First-principles data

## rock-salt RbCl (Fm-3m)
GGA-PBEsol results
a-axis lattice constant: 6.543 Å
measured: a = 6.58 Å (rock-salt, 298 K)

## USi3 (Pm-3m)
LDA results
a-axis lattice constant: 3.966 Å
measured: a = 4.035 Å (Cu3Au type)

## TlBiS2 (R-3m)
r²SCAN-L results
a-axis lattice constant: 4.128 Å
unit cell dimension c: 22.380 Å
measured: a = 4.15 Å (rhombohedral)

## pseudobrookite-type MgTi2O5
r²SCANh results
a-axis lattice constant: 3.718 Å
b-axis length: 9.695 Å
unit cell dimension c: 9.989 Å
measured: a = 3.739, b = 9.719, c = 10.016 Å (powder XRD, on the paper's own axes)

## wolframite-type MnMoO4 (P2/c)
revPBE results
a-axis lattice constant: 4.802 Å
b-axis length: 5.886 Å
unit cell dimension c: 4.992 Å
unit cell parameter beta: 90.80 degrees

## shcherbinaite (V2O5)
B3LYP results
a-axis lattice constant: 3.569 Å
b-axis length: 11.388 Å
unit cell dimension c: 5.048 Å
measured: a = 11.51, c = 4.37 Å (single crystal, on the paper's own axes)

## Cs2W3O9(TeO3) (P63)
BLYP results
a-axis lattice constant: 7.477 Å
unit cell dimension c: 13.293 Å
measured: a = 7.328, c = 12.408 Å (296 K, diffraction)

## α-MoSi2 (I4/mmm)
revPBE results
a-axis lattice constant: 3.227 Å
unit cell dimension c: 7.896 Å
measured: a = 3.2, c = 7.86 Å (C11b)